| crystal | symmetry | case | measured | method | remark | result |
|---|---|---|---|---|---|---|
| orthorhombic Zr<sub>2</sub>Ni | No. 63 | - | Zr2Ni (I4/mcm): formation enthalpy = -112 kJ/mol (powder, calorimetry) | DFT-r2SCAN | - | formation energy per atom -0.23 eV/atom |
| KCuSe | P63/mmc | - | - | DD-r2SCANH with spin-orbit coupling | - | smallest vertical gap relative to the band gap E<sub>g</sub>, both from DD-r2SCANH 0.00 eV |
| MoTe2: monolayer MoTe2 with 3 Mo added, structure 09208c | - | - | - | Our DFT code (PBEsol) | - | energy relative to the initial configuration 0.86 eV |
| SmVO4 | I41/amd | - | - | DFT-r2SCAN | - | mass density 5.22 g/cm3; energy relative to the most stable decomposition products -237 meV per atom |
| gamma-LiBO<sub>2</sub> | - | - | LiBO2 (P21/c): formation enthalpy = -1032.2 kJ/mol (298.15 K) | DFT-r2SCAN | - | formation energy per atom -2.56 eV/atom |
| monoclinic CsKGeO<sub>3</sub> | No. 12 | - | - | DFT-r2SCAN | - | mass density 4.13 g/cm3; energy relative to the most stable decomposition products 16 meV per atom; cohesion energy 4.22 eV/atom |
| orthorhombic PbHfF<sub>8</sub> | No. 65 | - | - | DFT-HSE06 | - | calculated lowest direct bandgap 4.39 eV |
| Si-doped AlGaN (90% Al, [Si] = 10^18.7 cm⁻³) grown at 1120 °C with Δμ(N) = −0.18 eV | - | - | - | Our DFT code (r2SCAN, Freysoldt) | the most electrons that any dose of the donor gives | log10 of the maximum achievable doping in cm⁻³ 16.47 |
| orthorhombic Mo<sub>3</sub>S<sub>6</sub>Br<sub>2</sub>(100) surface | No. 38 | a different cut | - | r2SCAN+D4 | - | surface energy γ 0.10 J/m2 |
| orthorhombic Na<sub>2</sub>HgCl<sub>4</sub> | No. 55 | - | - | r2SCAN+rVV10 | - | formation energy per atom -1.57 eV/atom |
| LuBiO2Cl2 | P4mm | - | - | DFT-r2SCAN | - | formation energy per atom -2.35 eV/atom |
| monoclinic VReO<sub>6</sub> | No. 5 | - | - | r2SCAN+rVV10 | - | formation energy per atom -2.01 eV/atom |
| tetragonal UScSi | No. 129 | - | - | DFT-r2SCAN | - | formation energy per atom -0.55 eV/atom |
| hexagonal BaNiAs(10-13) surface | No. 194 | without spin polarization | - | DFT-PBE | - | surface energy γ 0.74 J/m2 |
| orthorhombic CsBaAu<sub>2</sub> | No. 59 | - | - | DFT-PBE | - | magnetization M 0.00 Bohr magnetons per atom |
| B2 ZrPd | No. 221 | - | - | r2SCAN+rVV10 | - | mass density 8.92 g/cm3; energy relative to the most stable decomposition products 100 meV per atom; cohesion energy 5.79 eV/atom; DOS at the Fermi level 1.08 per eV per atom |
| Rh(100) surface kept at 380 K and dosed with palladium at 0.5 ML/s | - | - | - | VASP (PBE) | - | terrace migration energy E<sub>m</sub> 0.694 eV; step-descent barrier 0.729 eV; log₁₀ of the island number density in cm⁻² 12.92; exposed seed fraction at a nominal coverage of 1 ML 25.2 %; atoms embedded in the seed layer by exchange 0.0 % |
| vacancy-ordered double perovskite Cs2HfBr6 | Fm-3m | - | - | r2SCAN+rVV10 | - | calculated bandgap energy 3.60 eV |
| In2Zr4N5 | P-3m1 | - | - | DFT-r2SCAN | - | formation energy per atom -1.45 eV/atom |
| hexagonal BaLa<sub>2</sub>Au<sub>3</sub>Ge<sub>3</sub> | No. 187 | - | - | DFT-PBE | - | mass density 8.78 g/cm3; energy relative to the most stable decomposition products -7 meV per atom; cohesion energy 4.23 eV/atom; DOS at the Fermi level 0.41 per eV per atom |
| tetragonal SrCrO<sub>3</sub> | No. 123 | - | - | r2SCAN+U | - | magnetization M 0.00 Bohr magnetons per atom |
| Pr3ZnPO4 | R-3m | - | - | DFT-r2SCAN | - | mass density 6.21 g/cm3 |
| Ag3RhCl6 | R-3, rhombohedral | - | - | DFT-r2SCAN | - | magnetization M 0.00 Bohr magnetons per atom |
| MoS2 with 25% WS2, doped with 10^18.5 cm⁻³ Ta, grown at 1100 °C with anion share 0.6 and 10^−4 bar of hydrogen, annealed at 675 °C | - | - | - | Our DFT code (r2SCAN) | hydrogen from H2 or its compound with the anion, whichever gives it the lower chemical potential | common logarithm of the number of holes per cubic centimeter 18.00; log10 of the solubility limit in cm⁻³ 20.86; supersaturation (μ − μ<sub>sat</sub>) -1.25 eV |